DFT results

Within r²SCAN, palmierite-type Ba$_3$Nb$_2$O$_8$ is found to have an average ε$_∞$ of 3.560, a n$_{avg}$ (long-wavelength limit, mean over directions) of 1.887 and a birefringence (n$_e$ − n$_o$) of 0.031.
MgCd2HgS2Se2 (space group Pm) was studied in GGA-PBEsol (remark: doubtful), where its average ε$_∞$ equals 7.254 and its n$_{avg}$ (long-wavelength limit, mean over directions) equals 2.693.
Br$_4$ICl$_3$ (space group Imm2, no. 44) was studied in r2SCAN+D3(BJ), where its average ε$_∞$ equals 5.444 and its n$_{avg}$ (long-wavelength limit, mean over directions) equals 2.333.
Within GGA-PBEsol, CsYIn$_2$Cl$_6$ (space group R3, no. 146) is found to have an average ε$_∞$ of 3.383, a n$_{avg}$ (long-wavelength limit, mean over directions) of 1.839 and a birefringence (n$_e$ − n$_o$) of -0.034.
Within r²SCAN, RbVOBr$_3$Cl (space group P1, no. 1) (remark: doubtful) is found to have an average ε$_∞$ of 3.769 and a n$_{avg}$ (long-wavelength limit, mean over directions) of 1.942.
Within GGA-PBEsol, MgZnI2 (space group P63/mmc) is found to have an average ε$_∞$ of 4.211, a n$_{avg}$ (long-wavelength limit, mean over directions) of 2.052, a birefringence (n$_e$ − n$_o$) of -0.184 and a lowest optical phonon frequency at Γ (imaginary shown as negative) of -28.40 cm⁻¹.
Within GGA-PBEsol, Rb$_2$I$_2$BrCl (space group P$\bar{1}$, no. 2) (superlattice with a 2 + 2 repeat) is found to have an average ε$_∞$ of 3.463 and a n$_{avg}$ (long-wavelength limit, mean over directions) of 1.861.
MgV$_2$S$_6$ (space group C2/m, no. 12) (+3% equibiaxial strain in (001), other strain components zero) was studied in GGA-PBEsol (remark: doubtful), where its average ε$_∞$ equals 10.49 and its n$_{avg}$ (long-wavelength limit, mean over directions) equals 3.239.
BaSr$_2$As$_2$ (space group P$\bar{3}$m1, no. 164) was studied in r²SCAN, where its average ε$_∞$ equals 6.470 and its n$_{avg}$ (long-wavelength limit, mean over directions) equals 2.544.
Within GGA-PBEsol, YInCu$_2$O$_4$ (space group R$\bar{3}$m, no. 166) (superlattice with a 1 + 1 repeat) (remark: doubtful) is found to have an average ε$_∞$ of 5.383 and a n$_{avg}$ (long-wavelength limit, mean over directions) of 2.320.
Within r²SCAN, Ag$_3$NbS$_2$TeSe (space group Cm, no. 8) is found to have an average ε$_∞$ of 5.428 and a n$_{avg}$ (long-wavelength limit, mean over directions) of 2.330.
Within r²SCAN, Cs$_2$PbBrCl$_2$I (space group Imm2, no. 44) is found to have an average ε$_∞$ of 3.229 and a n$_{avg}$ (long-wavelength limit, mean over directions) of 1.797.
Ga$_3$AlPAs$_3$ (space group Pmm2, no. 25) (ε_[010] = -1.5%, uniaxial) was studied in GGA-PBEsol (remark: doubtful), where its average ε$_∞$ equals 11.79 and its n$_{avg}$ (long-wavelength limit, mean over directions) equals 3.433.
CsBeAs (space group P63/mmc) was studied in r²SCAN (remark: doubtful), where its average ε$_∞$ equals 6.774 and its n$_{avg}$ (long-wavelength limit, mean over directions) equals 2.603.
Within r²SCAN, Rb$_2$ZrBr$_6$ (space group Fm$\bar{3}$m, no. 225) is found to have an average ε$_∞$ of 3.256, a n$_{avg}$ (long-wavelength limit, mean over directions) of 1.804 and a birefringence (n$_e$ − n$_o$) of 0.000.
BaRaSe$_2$ (space group P4/mmm, no. 123) (superlattice with a 1 + 1 repeat) was studied in r²SCAN, where its average ε$_∞$ equals 4.677, its n$_{avg}$ (long-wavelength limit, mean over directions) equals 2.163 and its birefringence (n$_e$ − n$_o$) equals 0.000.
Within r²SCAN, GaSiO3 (space group P-31m) is found to have an average ε$_∞$ of 3.303, a n$_{avg}$ (long-wavelength limit, mean over directions) of 1.817 and a birefringence (n$_e$ − n$_o$) of 0.068.
Cd$_4$ZnSeTe$_4$ (space group I$\bar{4}$m2, no. 119) was studied in GGA-PBEsol (remark: doubtful), where its average ε$_∞$ equals 9.027 and its n$_{avg}$ (long-wavelength limit, mean over directions) equals 3.005.
Within AK13, ZnAlSbTe (space group R3m) (+1% uniaxial strain along [1-100]) is found to have an average ε$_∞$ of 8.145 and a n$_{avg}$ (long-wavelength limit, mean over directions) of 2.854.
Within GGA-PBEsol, LaInS$_3$ (space group Pnma, no. 62) is found to have an average ε$_∞$ of 8.684 and a n$_{avg}$ (long-wavelength limit, mean over directions) of 2.947.
Within GAM, SrGa$_2$H$_6$ (space group R3m, no. 160) is found to have an average ε$_∞$ of 3.953, a n$_{avg}$ (long-wavelength limit, mean over directions) of 1.988 and a birefringence (n$_e$ − n$_o$) of -0.106.
Within GGA-PBEsol, CaGa2As2O7 (space group R32) is found to have an average ε$_∞$ of 3.424, a n$_{avg}$ (long-wavelength limit, mean over directions) of 1.850, a birefringence (n$_e$ − n$_o$) of -0.122 and a lowest optical phonon frequency at Γ (imaginary shown as negative) of -27.10 cm⁻¹.
Within r²SCAN, RaTe$_2$ (space group C2/c, no. 15) (remark: doubtful) is found to have an average ε$_∞$ of 9.705 and a n$_{avg}$ (long-wavelength limit, mean over directions) of 3.115.
AlGaSi2O6 (space group P31m) was studied in r²SCAN, where its average ε$_∞$ equals 3.128, its n$_{avg}$ (long-wavelength limit, mean over directions) equals 1.769 and its birefringence (n$_e$ − n$_o$) equals 0.016.
Within LDA, Rb2MgI2Cl2 (space group I4/mmm) is found to have an average ε$_∞$ of 2.886, a n$_{avg}$ (long-wavelength limit, mean over directions) of 1.699 and a birefringence (n$_e$ − n$_o$) of -0.121.
MgCN$_2$ (space group P6$_3$/mmc, no. 194) (+4.5% [1$\bar{1}$00]/[0001] shear strain) was studied in LDA, where its average ε$_∞$ equals 3.374 and its n$_{avg}$ (long-wavelength limit, mean over directions) equals 1.837.
Within r2SCAN+D3(BJ)-ATM, Na$_2$ZrCl$_6$ (space group I4/m, no. 87) is found to have an average ε$_∞$ of 2.870, a n$_{avg}$ (long-wavelength limit, mean over directions) of 1.694 and a birefringence (n$_e$ − n$_o$) of 0.018.
Within AK13, Mg$_3$N$_2$ (space group P6$_3$/mmc, no. 194) is found to have an average ε$_∞$ of 4.692 and a n$_{avg}$ (long-wavelength limit, mean over directions) of 2.166. When Mg3N2 (Ia-3) is measured, the refractive index is 2.3 (film, at 886 nm, spectroscopic ellipsometry).
AgTlTe (space group Cmcm, no. 63) was studied in GGA-PBEsol (remark: doubtful), where its average ε$_∞$ equals 24.57 and its n$_{avg}$ (long-wavelength limit, mean over directions) equals 4.957.
Within BLYP, RbSr$_2$TaO$_5$ (space group Immm, no. 71) is found to have an average ε$_∞$ of 3.862 and a n$_{avg}$ (long-wavelength limit, mean over directions) of 1.965.
Within r2SCAN+D3(BJ), SbNSe (space group P21/c) (remark: doubtful: it relaxed to a cell whose proportions differ from the given one's by over 8%) is found to have an average ε$_∞$ of 5.383 and a n$_{avg}$ (long-wavelength limit, mean over directions) of 2.320.
Within r²SCAN, CsRb2RhF6 (space group R-3) is found to have an average ε$_∞$ of 2.285, a n$_{avg}$ (long-wavelength limit, mean over directions) of 1.512 and a birefringence (n$_e$ − n$_o$) of 0.005.